Computed values

We ran DFT-r2SCAN on Ga5 Ni1 Sc1 (P4/mmm) and found that its net spin moment is 0.00 Bohr magnetons per atom.
When Ga1 Rh4 Sc3 (011̄5) (R3̄m) is calculated with DFT-r2SCAN, the E_vac − EF is 3.60 eV.
We ran DFT-r2SCAN on AgUF6 (P42/mcm) and found that its cell volume per atom is 15.9 Å^3/atom.
When Cu1 La1 Ni1 Si2 (I4̄m2) is calculated with DFT-r2SCAN, the minimum anti-site pair energy is -0.17 eV.
As measured, O3 Tl1 V1 (Pbcm) has a density of 6.09 g/cm³ (290 K). When O3 Tl1 V1 (Pbcm) is calculated with DFT-r2SCAN, the theoretical density is 6.05 g cm⁻³, the E_compound − E_competing phases is 2 meV/atom and the cohesive energy Ec is 5.16 eV/atom.
When pyrochlore Tl₂Pt₂O₇ is calculated with DFT-HSE06, the calculated VBM–CBM gap is 1.93 eV.
When Cu2CdGeTeSe3 (Cm) is calculated with DFT-r2SCAN, the minimum anti-site pair energy is 0.28 eV.
We ran DFT-r2SCAN on Na2U2O7 (C2/m) and found that its energy of the self-trapped electron level below the conduction band edge is 1.62 eV and its electron self-trapping energy is 0.76 eV.
We ran DFT-r2SCAN on Nb1 Rh1 (100) (P4/mmm) and found that its E_surf is 2.60 J/m^2.
We ran DFT-r2SCAN on C2 Ce2 Pb1 (C2/c) and found that its shear modulus is 22 GPa and its Young modulus is 59 GPa.
When Cr3Au5 (Cmmm) is calculated with r²SCAN+rVV10, the incompressibility is 142 GPa.
Experiment gives BaCu2S2 (Pnma) a volume of 19.51 Å³/atom (diffraction). We ran r²SCAN+rVV10 on β-BaCu₂S₂ and found that its cell volume per atom is 18.8 Å^3/atom.
We ran DFT-r2SCAN on the (111) surface of Mg4PdGa (F-43m) (another cut) and found that its E_surf is 0.92 J/m^2.
When HfSi2O6 (C2/c) is calculated with DFT-HSE06, the calculated VBM–CBM gap is 7.43 eV.
We ran DFT (LDA) on La1 Pd3 Pt2 (041) (Cmmm) and found that its E_vac − EF is 4.50 eV.
We ran an optimally tuned hybrid (PBE-based, with a spin-orbit correction) on Sr2LaBiO6 (P21/c) and found that its calculated energy difference ΔEg between the smallest direct and fundamental band gaps using the optimally tuned (OT) hybrid is 0.41 eV.
We ran DFT-PBEsol on Hf3 Rb2 Te6 (C2/m) and found that its weighted surface energy of the Wulff shape is 0.238 J/m^2, its area fraction of the dominant facet family in the Wulff shape is 51 %, its Wulff shape flatness is 1.12, its elongation of the equilibrium morphology is 1.01, its sphericity of the Wulff shape is 0.86 and its formation energy at a particle size of 5 nm is -0.827 eV/atom.
When O1 Zn2 Zr4 (311) (Fd3̄m) is calculated with DFT-r2SCAN, the E_surf is 1.86 J/m^2.
We ran DFT-HSE06 on CuInSiS4 (I-4) and found that its heat of formation is -0.69 eV/atom.
In experiments on KF (Fm-3m), the electronic permittivity is 1.85. We ran DFT-r2SCAN on carobbiite (KF) and found that its high-frequency dielectric constant ε∞ (r2SCAN) is 1.95.
When Cu1 Sb3 Zr2 (001) (P4̄m2) is calculated with the study of adsorption in BEEF-vdW (on RPBE's structures), the BEEF-vdW ensemble uncertainty in the H adsorption energy is 0.16 eV.
When Mo1 N2 Pr1 (Pnma) is calculated with DFT-HSE06 (remark: 4f levels left out), the calculated VBM–CBM gap is 0.00 eV.
When Fe4 Ir1 (001) (I4/m) is calculated with DFT-r2SCAN, the E_surf is 2.72 J/m^2.
We ran DFT-r2SCAN on Ag1 Ga16 Zr31 (Fmm2) and found that its heat of formation is -0.51 eV/atom.